DFT results

At the r²SCAN level, tetragonal GeBiSbS₄ (I4̄m2) (remark: doubtful: it includes the strain energy of another functional's geometry) shows a ΔHf of -0.19 eV/atom.
According to GGA-PBE, rhombohedral Sn₄S₇Se (R3m) has an electron band mass of 0.43 m0.
According to optB88-vdW, PbFCl-type SrFCl has a calculated E_gap of 5.94 eV.
According to PBEsol+D3(BJ), trigonal Bi₂Se (P3̄m1) has a mean density of states in a window of roughly ±0.4 eV centred on EF of 0.489 states/eV per atom.
At the GFN1-xTB (tight binding) level, trigonal Bi₂TeSe (P3m1) shows an elastic constant C44 of 38.88 GPa.
According to GGA-PBEsol, hawleyite (cadmium monosulfide) (at 6 GPa) (remark: without LO-TO splitting) has a highest-frequency Γ mode without LO–TO splitting of 270 cm-1. In the lab, CdS (F-43m) shows a highest zone-centre phonon of 246 cm⁻¹ (film, 4.1 nm, 100 K, in situ resonant Raman).
According to GGA-PBEsol, B2 common salt has a mh* (harmonic average over directions) of 1.280 m0.
According to PET-OMat-S (machine-learned potential), cubic PbGe (F4̄3m) (at 4 GPa) has a V/N of 30.6 Å³/atom.
At the GGA-PBEsol level, NbSi6C5Ge2 (R3m) shows a ΔHf of 0.12 eV/atom.
According to HSE06@PBE, monoclinic GeCO₄ (P2₁) (on the lattice of SiCO4) has a calculated E_gap of 5.75 eV.
At the GGA-PBE level, orthorhombic PbZrH₃ (Cmcm) shows a ΔHf of -0.12 eV/atom.
At the r²SCAN level, TlBiS2 (R-3m) (remark: without LO-TO splitting) shows a highest-frequency Γ mode without LO–TO splitting of 242 cm-1.
According to GGA-PBEsol, trigonal GaCaLiAs₂ (P3m1) (remark: doubtful) has an elastic constant C44 of 34.47 GPa, a Poisson's ratio (Voigt–Reuss–Hill average) of 0.243, an isotropic aggregate VP of 4.696 km s⁻¹, a transverse acoustic velocity vT in polycrystalline form of 2.735 km s⁻¹ and a θD^el of 328.2 K.
At the r²SCAN level, cubic RuPbO₃ (Pm3̄m) shows a ΔHf of -1.10 eV/atom.
At the RPBE level, LaYTa2O8 (C2) shows an electron band mass of 1.38 m0.
According to PET-OMat-S (machine-learned potential), Zn2SSe (R3m) has a V/N of 21.9 Å³/atom.
According to SevenNet-l3i5 (machine-learned potential), monoclinic ZnCdMg₂O₄ (Pm) (+1% biaxial strain in the (001) plane) has a V/N of 13.5 Å³/atom.
At the WC level, orthorhombic zirconium diantimonide (Fddd) (-2.25% biaxial strain in the (100) plane) shows a mean density of states in a window of roughly ±0.2 eV centred on EF of 0.628 states/eV per atom.
According to GGA-PBE, a sheet of LaYGeI2 (remark: doubtful) has an electron affinity of 4.50 eV.
At the GGA-PBEsol level, orthorhombic SnVS₄ (Cmmm) (at 1.5 GPa) shows a lattice parameter a of 7.983 angstrom, a b-axis lattice constant of 8.011 angstrom, a lattice parameter c of 3.721 angstrom, a mass density of 4.158 g/cm3, an average distance from each atom to its closest neighbor of 2.361 angstrom and a shortest center-to-vertex distance in the Sn coordination polyhedron of 2.509 angstrom.
According to MS2, Pb2NbTiO6 (P4/mmm) has a V/N of 12.8 Å³/atom.
At the GGA-PBEsol level, monoclinic SnSi₃C₄ (Cm) shows a mean density of states in a window of roughly ±0.2 eV centred on EF of 0.185 states/eV per atom.
According to SevenNet-l3i5 (machine-learned potential), orthorhombic MoTaC₂ (Pmm2) has a V/N of 10.9 Å³/atom.
According to PBE+D3(BJ), monoclinic PtHfSe₂Te₂ (Pm) has a lattice parameter a of 6.135 angstrom, a b-axis lattice constant of 3.834 angstrom, a lattice parameter c of 6.226 angstrom, a mass density of 8.922 g/cm3, an average distance from each atom to its closest neighbor of 2.623 angstrom and an interaxial angle β in the conventional cell of 91.32 degrees.